Calculated properties

Task: estimate the r2SCAN meta-GGA result for Nb3C2 in P4/mbm, #127.
Answer: density of states within about 0.4 eV of the Fermi energy 0.429 states/eV per atom

Task: estimate the DFT (PBE) result for the (110) surface of NiCuSe2S2 in P2/m (11.6 Å film) (remark: doubtful: it includes the strain energy of another functional's geometry).
Answer: γ_surf 0.15 J/m^2

Task: estimate the PET-OMAD-S+D3(BJ) (machine-learned potential) result for magnesia in Fm-3m, #225.
Answer: atomic volume 9.1 A^3/atom
When it is measured, the volume is 9.34 Å³/atom (296 K, diffraction).

Task: estimate the DFT (PBEsol) result for a two-dimensional crystal of ZrHfSeS3.
Answer: ionization potential (IP) 6.04 eV